CsLi2TlSiO4 in Ima2 was studied in PBEsol, where its formation enthalpy equals -2.03 eV per atom.
Within HSE06, MgTe in Pa3̄ is found to have a theoretical smallest valence-to-conduction band separation at the same k-point of 2.31 eV. When MgTe (F-43m) is measured, the band gap is 3.6 eV.
Ge2TeS in Pmc21 was studied in HSE06, where its theoretical smallest valence-to-conduction band separation at the same k-point equals 1.19 eV and its theoretical energy gap including spin-orbit interaction equals 1.05 eV.
Zr₄O₆(OH)₄·H₂O in Cc was studied in r2SCAN, where its compression modulus equals 66 GPa.
Ni3GeSi5 in P-3m1 was studied in r2SCAN, where its density ρ equals 5.35 g/cm3, its formation energy with respect to competing phases equals 37 meV atom⁻¹, its cohesive energy per atom equals 4.88 eV per atom and its total DOS at the Fermi energy equals 0.28 per eV per atom.
Th₂N₂Te in I4/mmm was studied in r2SCAN, where its electronic contribution to the dielectric constant from r2SCAN equals 8.49.
Within r²SCAN+U+rVV10, CoHPO₃·H₂O in Pnma is found to have an energy cost of exfoliation per unit area (ΔE_exf) of 14.8 meV/Å².
8H-SiC in P63mc was studied in HSE06, where its theoretical energy gap equals 2.65 eV. Experiment gives it a band gap of 2.8 eV (8-layer polytype, optical).
Mg₂Sr₃As₂Se₂ in R3̄m was studied in r²SCAN+rVV10, where its formation enthalpy equals -1.71 eV per atom.
TiMo2P in I-42m was studied in r2SCAN, where its magnetic moment equals 0.00 Bohr magnetons per atom.
a (0001)-oriented Sn₂Hf₈Sc₂N₉ surface in R3̄m was studied in r2SCAN, where its surface energy γ equals 0.34 J/m^2.
VHf₁₅Mg₁₅LaB₆₄ in P6/mmm was studied in r2SCAN, where its theoretical energy gap equals 0.00 eV.
Within the RPA on parting layers (on PBEsol's orbitals, with r²SCAN+rVV10's spacing and relaxation), BiO₄N in Aem2 is found to have an exfoliation energy per unit area at the RPA level of 13.2 meV/Å².
Zr₂Ba₃O₇ in I4/mmm was studied in r2SCAN, where its compression modulus equals 130 GPa.
Within r2SCAN, AuCuTi₂Si₂ in Immm is found to have a volume per atom of 14.9 A^3/atom.
a (010)-oriented AlGaBeSiN₄ surface in Pc was studied in r2SCAN, where its surface energy γ equals 1.84 J/m^2.
Within r²SCAN+rVV10, Bi₁₂Te₁₇ in C2/m (spin-paired calculation) is found to have a formation enthalpy of -0.19 eV per atom.
BeB₁₂H₁₂ in C2/m was studied in r²SCAN+rVV10, where its stabilisation energy of the self-trapped hole relative to the delocalised hole equals 0.37 eV and its position of the hole polaron level relative to the valence band edge equals 1.01 eV.
PdIrMn in P4/nmm was studied in r2SCAN, where its volume per atom equals 14.3 A^3/atom.
Within r²SCAN+rVV10, ordered RhIn₀.₅Al₀.₅ in Fm3̄m is found to have a volume per atom of 14.8 A^3/atom.
Ba3InSb3 in Cmce was studied in HSE06, where its theoretical energy gap equals 0.70 eV.
LiB₂₈N₂₈ in P2/m was studied in r²SCAN+rVV10, where its modulus of rigidity (G) equals 100 GPa and its modulus of elasticity in tension equals 245 GPa.
a (211)-oriented AlAg₂Zr₂ surface in P4/mbm was studied in r2SCAN, where its surface energy γ equals 1.39 J/m^2.
Within HSE06, BaSn(BO3)2 in R-3 is found to have a theoretical energy gap of 5.73 eV.